{"compound": "antiferroelectric orthorhombic lead hafnate", "system": "uniaxial strain ε = +0.5% along [010]", "method": "PBE", "lattice constant a [Å]": 5.888, "lattice constant b [Å]": 11.84, "lattice constant c [Å]": 8.228, "density [g/cm³]": 10.05, "mean distance to the nearest neighbour [Å]": 2.166, "shortest distance from Hf to its first shell of neighbours [Å]": 2.049, "observed": "PbHfO3 (Pbam): a = 5.84, b = 11.7, c = 8.19 Å (single crystal, 295 K, single-crystal X-ray diffraction, on the paper's own axes)"}
{"compound": "EuHg2O2F2", "space_group": "P4/mbm", "method": "PBE+U", "lattice constant a [Å]": 11.72, "lattice constant c [Å]": 3.657}
{"compound": "SnGeSi2O8", "space_group": "Pmmm", "system": "uniaxial strain ε = +0.5% along [010]", "method": "PBEsol", "lattice constant a [Å]": 2.868, "lattice constant b [Å]": 6.230, "lattice constant c [Å]": 6.302, "density [g/cm³]": 5.537, "mean distance to the nearest neighbour [Å]": 1.834, "shortest distance from Ge to its first shell of neighbours [Å]": 1.907}
{"compound": "GaAlP2", "space_group": "P-4m2", "system": "biaxially strained by +0.5% in the (001) plane", "method": "PBE", "lattice constant a [Å]": 3.915, "lattice constant c [Å]": 5.475, "density [g/cm³]": 3.140, "mean distance to the nearest neighbour [Å]": 2.386, "shortest distance from P to its first shell of neighbours [Å]": 2.384, "longest distance from P to its first shell of neighbours [Å]": 2.393}